DFT results

## orthorhombic CrInCdS4 in Imma, no. 74
hybrid DFT (HSE06) results
calculated Eg^dir: 2.52 eV

## monoclinic Zr2BaO5 in C2/m, no. 12
hybrid DFT (HSE06) results
calculated Eg^dir: 5.00 eV
calculated Eg^SOC: 4.66 eV

## Li3LuO3 in R-3
hybrid DFT (HSE06) results
calculated Eg^dir: 6.30 eV

## orthorhombic LaSeI in Pmmn, no. 59
hybrid DFT (HSE06) results
calculated Eg^dir: 3.46 eV

## Ag2BeSnTe4 in I-42m
hybrid DFT (HSE06) results
calculated Eg^dir: 0.30 eV

## tetragonal Al4GaCuSe8 in P-42m, no. 111
hybrid DFT (HSE06) results
calculated Eg^dir: 2.22 eV

## NaCaBiF6 in P3
hybrid DFT (HSE06) results
calculated Eg^dir: 6.98 eV

## monoclinic La2O6S in C2/c, no. 15
r²SCANh results
calculated Eg^dir: 6.63 eV
calculated Eg^SOC: 6.41 eV
density ρ: 5.47 g/cm3
energy relative to competing phases: -123 meV atom⁻¹
lab value: band gap = 5.3 eV (monoclinic), density = 5.58 g/cm³ (X-ray density)

## rhombohedral Bi2Sb2Te3Se3 in R3m, no. 160
HSE06+D3 results
calculated Eg^dir: 0.37 eV
density ρ: 7.40 g/cm3
energy relative to competing phases: 1 meV atom⁻¹

## hexagonal Be3N2 in P63/mmc, no. 194
r²SCANh results
calculated Eg^dir: 6.23 eV
density ρ: 2.71 g/cm3
energy relative to competing phases: 32 meV atom⁻¹
lab value: density = 2.71 g/cm³ (β, hexagonal, theoretical density); Be3N2 (Ia-3): band gap = 3.8 eV (film, ellipsometry)

## trigonal GaCaGeH in P3m1, no. 156
r²SCAN+rVV10 results
calculated Eg^dir: 1.42 eV

## monoclinic ordered GeTe0.5S0.5 in P21/m, no. 11
hybrid DFT (HSE06) results
calculated Eg^dir: 1.15 eV
calculated Eg^SOC: 0.79 eV
density ρ: 5.12 g/cm3
energy relative to competing phases: 109 meV atom⁻¹

## orthorhombic SiTe in Cmc21, no. 36
hybrid DFT (HSE06) results
calculated Eg^dir: 1.07 eV

## monoclinic Cu2SiSe3 in Cc, no. 9
hybrid DFT (HSE06) results
calculated Eg^dir: 1.50 eV
density ρ: 5.16 g/cm3
energy relative to competing phases: -19 meV atom⁻¹
lab value: density = 5.237 g/cm³ (β, monoclinic, X-ray density)

## orthorhombic Al2PbO5 in Cmcm, no. 63
r²SCANh results
calculated Eg^dir: 3.22 eV
density ρ: 6.17 g/cm3
energy relative to competing phases: 124 meV atom⁻¹

## tetragonal AlBiTeCl4 in I-4, no. 82
hybrid DFT (HSE06) results
calculated Eg^dir: 2.88 eV
calculated Eg^SOC: 1.41 eV